{"compound": "2H-gallium monoarsenide", "measured": "GaAs (sphalerite, F-43m): band gap = 1.42 eV (298 K)", "method": "SOGGA", "calculated band gap E_g [eV]": 0.56}
{"compound": "molybdenum", "system": "+1.6% biaxial strain in the (111) plane", "measured": "unstrained Mo (Im-3m): band gap = 0 eV (a metal, no gap)", "method": "hybrid DFT (HSE06)", "calculated band gap E_g [eV]": 0.00}
{"compound": "mercury(II) sulfide", "space_group": "Pmmn", "system": "on the lattice of HgSe", "measured": "unstrained HgS (phase not stated): band gap = 2.0 eV (pigment vermilion)", "method": "PBEsol0", "calculated band gap E_g [eV]": 1.43}
{"compound": "ordered Mg₀.₈Zn₀.₂O", "space_group": "Immm", "system": "at 4 GPa", "method": "B3LYP", "calculated band gap E_g [eV]": 5.77}
{"compound": "RbInO₂", "space_group": "R3m", "method": "hybrid DFT (HSE06)", "calculated band gap E_g [eV]": 3.66}
{"compound": "LaBiO₂Se", "space_group": "P2₁/m", "system": "+3% uniaxial strain along [001]", "method": "LDA (VWN)", "calculated band gap E_g [eV]": 1.99}
{"compound": "zinc metagermanate", "space_group": "R3̄", "system": "on the lattice of ZnHfO3", "method": "evGW@r2SCAN", "calculated band gap E_g [eV]": 3.14}
{"compound": "Ag₂NiAl₃", "space_group": "P4/mmm", "method": "mBEEF", "calculated band gap E_g [eV]": 0.00}
{"compound": "Ag₂GeTe₃", "space_group": "Imm2", "system": "on the lattice of Ag2SiTe3", "measured": "unstrained Ag2GeTe3 (phase not stated): band gap = 0.25 eV (electrical)", "method": "HISS", "calculated band gap E_g [eV]": 0.00}
{"compound": "SrCaYAgSe₄", "space_group": "P2/m", "system": "+0.8% biaxial strain in the (001) plane", "method": "PBE0", "calculated band gap E_g [eV]": 2.56}
{"compound": "CsYHgF6", "space_group": "P312", "method": "HSE12+SOC", "calculated band gap E_g [eV]": 5.91}
{"compound": "Ti₂BiSb₃", "space_group": "Fmm2", "method": "r2SCAN+rVV10", "calculated band gap E_g [eV]": 0.00}
{"compound": "SrIn₂PbCl₆", "space_group": "R3", "method": "DFT (PBEsol)", "calculated band gap E_g [eV]": 3.12}
{"compound": "K2LiIrBr6", "space_group": "P-3m1", "method": "TM", "calculated band gap E_g [eV]": 1.69}
{"compound": "Cs2AcLaSeS3", "space_group": "Pm", "method": "PBEsol0", "calculated band gap E_g [eV]": 3.92}
{"compound": "ZrNb₂W", "space_group": "P4/mmm", "method": "hybrid DFT (HSE06)", "calculated band gap E_g [eV]": 0.00}